DFT results

With optB86b-vdW, we obtain for Ir substituting for Si in thortveitite (Sc2Si2O7) (C2/m) (1 in 8) (remark: doubtful: it includes the strain energy of another functional's geometry) a substitution energy of 8.82 eV. With r2SCAN+rVV10, we obtain for SnSbAs2 (R3m) a formation energy of 0.06 eV/atom. With DFT-HSE06, we obtain for Na replacing Nb (Na_{Nb}) in monoclinic GdNbO4 (gadolinium niobate) (#15) (substitution level 1/4) a calculated widest gap near the Fermi level of 1.878 eV, a calculated gap between filled and empty levels of 0.704 eV, a net spin moment of the cell of 24 μB and a largest spin moment on one atom of 6.849 μB. In the lab, undoped GdNbO4 (monoclinic fergusonite, C2/c) shows a band gap of 4.93 eV (powder, UV-vis diffuse reflectance). Calculations on the hexagonal CaLaRh4In2 (11-20) surface (#187) (slab thickness = 11.3 Å) with DFT-r2SCAN yield a work function of 3.57 eV. With HISS, we obtain for a (010)-oriented surface of orthorhombic NaO3 (sodium ozonide) (#44) (slab thickness = 13.5 Å) (remark: doubtful: it includes the strain energy of another functional's geometry) a surface energy of 0.54 J/m2. Calculations on F replacing O (F_{O}) in monoclinic EuMoO4 (europium(II) molybdate) (#15) (substitution level 1/16) with DFT-HSE06 (remark: doubtful: the cell isn't fully relaxed) yield a calculated widest gap near the Fermi level of 1.331 eV, a calculated gap between filled and empty levels of 1.331 eV, a net spin moment of the cell of 29 μB and a largest spin moment on one atom of 6.855 μB. Calculations on tetragonal LaAgGa2Al (#119) with SevenNet-0 (machine-learned potential) yield a bulk modulus of 72 GPa. Calculations on monoclinic Mg2Zn4S3Se3 (#8) with DD-RSH-CAM yield a calculated widest gap near the Fermi level of 3.424 eV and a calculated gap between filled and empty levels of 3.424 eV.